First-principles data

Cu₃K₂S₃ (P6₃/mcm) was studied in r2SCAN+rVV10, where its computed bandgap equals 0.00 eV.
Within HSE06, AgBaP (P6₃/mmc) is found to have a computed bandgap of 0.74 eV.
Cl₃LiRa (P4/mbm) was studied in r2SCAN+rVV10, where its computed bandgap equals 5.19 eV.
Within HSE06, AsNaS₂ (P2₁/c) is found to have a computed bandgap of 2.12 eV. When it is measured, the band gap is 2.23 eV.
MgBe2V2O8 (P-3) was studied in HSE06, where its computed bandgap equals 5.01 eV.
Rb2GeBr6 (Fm-3m) was studied in HSE06, where its computed bandgap equals 1.74 eV.
Within r²SCAN, AgLaO₂ (R-3m) is found to have a computed bandgap of 2.06 eV.
Within HSE06, SSeSn (P-3m1) is found to have a computed bandgap of 1.23 eV. Experimentally, SSeSn (alloy, P-3m1) has a band gap of 1.59 eV (nanostructure, diffuse reflectance).
Within r²SCAN, N₃NaTi₂ (Cmc2₁) is found to have a computed bandgap of 2.04 eV.
Within HSE06, La₃LuSe₆ (Pnnm) is found to have a computed bandgap of 1.01 eV. When it is measured, the band gap is 1.26 eV (powder, diffuse reflectance).
Li3GaAl2O6 (P43212) was studied in HSE06, where its computed bandgap equals 6.01 eV.
Br₂Cs₂F₄Ge (I4/mmm) was studied in PBEsol, where its computed bandgap equals 3.48 eV.
Within HSE06, As₂SiZn (P-42c) is found to have a computed bandgap of 0.88 eV. As measured, As2SiZn (I-42d) has a band gap of 1.74 eV.
ZnV2O6 (Amm2) was studied in r²SCAN, where its computed bandgap equals 0.06 eV. Measurements on ZnV2O6 (C2/m) find a band gap of 2.09 eV (powder, diffuse reflectance).
Bi₂BrF₅ (Pm) was studied in r2SCAN+rVV10, where its computed bandgap equals 4.14 eV.
CaCd₅Li₂Mg₂ (P4/mmm) was studied in PBEsol, where its computed bandgap equals 0.00 eV.
GaGeS (R-3m) was studied in HSE06 with spin-orbit coupling, where its computed bandgap equals 0.67 eV.
Within PBEsol, rutile-type O₂Rh is found to have a computed bandgap of 0.00 eV.
Within r2SCAN+rVV10, GeLi₂Te₄Zn (I-4) is found to have a computed bandgap of 1.23 eV.
Within HSE06, CuF₂O₂V (Cmcm) is found to have a computed bandgap of 0.71 eV.
CsNbO₆W (Ima2) was studied in r²SCAN, where its computed bandgap equals 3.37 eV. Measurements on CsNbO6W (alloy, Fd-3m) find a band gap of 3.5 eV (diffuse reflectance).
nitronium nitrate (N₂O₅) (P6₃/mmc) was studied in HSE06, where its computed bandgap equals 3.12 eV.
Bi₃LaS₆ (Pmc2₁) was studied in HSE06, where its computed bandgap equals 2.14 eV.
CsPt₄Si₄ (I422) was studied in r²SCAN, where its computed bandgap equals 0.00 eV.
Within r2SCAN+rVV10, AuScSi (P-6m2) is found to have a computed bandgap of 0.00 eV.
CuPd₂Rb₃Te₂ (C2/m) was studied in HSE06, where its computed bandgap equals 1.21 eV.
Within HSE06, α-B₂O₃ is found to have a computed bandgap of 8.47 eV. Experiment gives it a band gap of 9.0 eV (α, hexagonal).
MgO₃Pt (R3c) was studied in HSE06, where its computed bandgap equals 2.82 eV.
Within optB86b-vdW, BaPSn (P4/nmm) is found to have a computed bandgap of 0.00 eV.
BCaRh₆Si₃ (P-6m2) was studied in r²SCAN, where its computed bandgap equals 0.00 eV.
Ca₂Pd (Pnma) was studied in r²SCAN, where its computed bandgap equals 0.00 eV.
Within HSE06, LiBC (P63/mmc) is found to have a computed bandgap of 1.62 eV.